Simulation summary

We ran MS2 on cubic MgLiSn (space group F-43m, #216) and found that its volume per atom is 21 A^3/atom. We ran PBEsol on wurtzite InAs (-1% biaxial strain in the (11-20) plane) and found that its frequency of the lowest Γ-point optical mode (negative values denote imaginary frequencies) is 33.17 cm⁻¹. We ran TPSS on Sr2InNbO6 (space group P4/mmm) and found that its calculated direct gap Eg,dir is 1.806 eV. We ran PBE+D3(BJ) on trigonal Pt3SSe3Te2 (space group P3m1, #156) (+0.5% biaxial strain in the (0001) plane) and found that its volume per atom is 21 A^3/atom. When cubic Li2TlPb (space group Fm-3m, #225) (on the lattice of Li2CdPb) is calculated with PET-OMat-S (machine-learned potential), the vL (polycrystal) is 2.743 km s⁻¹, the polycrystalline shear wave velocity is 1.508 km s⁻¹ and the elastic Debye temperature θD is 183.8 K. When a 2D sheet of GeBiSbTe4 is calculated with HSE06@PBE (remark: doubtful), the VBM depth below vacuum is 5.3 eV. When orthorhombic GeHf2O6 (space group C222, #21) (at 0.5 GPa) is calculated with PBE, the conduction-band effective mass is 0.62 m_0. We ran MACE-MPA-0 (machine-learned potential) on tetragonal Ge2SnTiO6 (space group P4mm, #99) and found that its formation energy per atom is -1.8 eV per atom. We ran Stillinger-Weber (force field) on a sheet of WMoSe4 (+3% biaxial strain in its plane) and found that its strain energy Es is 24.43 meV atom⁻¹ and its mean normal membrane stress (tension positive) is 3.867 N/m. We ran r2SCAN+D3(BJ)-ATM on a 2D sheet of AlN and found that its frequency of the lowest Γ-point optical mode (negative values denote imaginary frequencies) is 440.0 cm⁻¹. When orthorhombic HfSnZr2O6Te2 (space group Fmm2, #42) is calculated with LDA (remark: doubtful), the average DOS within approximately ±0.4 eV of the Fermi level is 0.147 states/eV per atom. We ran PBEsol on Fe2PtNi (space group P4mm) (+3% uniaxial strain along [001]) and found that its average DOS within approximately ±0.4 eV of the Fermi level is 0.802 states/eV per atom, its degree of spin polarisation around EF is -40.98 %, its max. atomic spin moment ms is 2.742 Bohr magnetons and its applied uniaxial stress (σ > 0 for tension) is 6.228 GPa. When monoclinic PdNi7Ge4Si4 (space group Pm, #6) (+1.5% biaxial strain in the (001) plane) is calculated with rVV10, the calculated Eg is 0.0 eV. We ran PBEsol on cubic SrTiO3 (at 16 GPa) (remark: without LO-TO splitting) and found that its highest phonon wavenumber at q = 0 (without LO–TO splitting) is 627 cm⁻¹. When SrTiO3 (cubic perovskite, Pm-3m) at ambient pressure is measured, the highest zone-centre phonon is 544 cm⁻¹ (single crystal, 300 K, infrared ellipsometry). We ran PBE on face-centered cubic Ru and found that its volume per atom is 14 A^3/atom. In experiments on Ru (P63/mmc), the volume is 13.57 Å³/atom (diffraction). We ran PBEsol on WMo3 (space group P2/m) (+2.4% uniaxial strain along [001]) (remark: doubtful) and found that its strain energy Es is 9.212 meV atom⁻¹.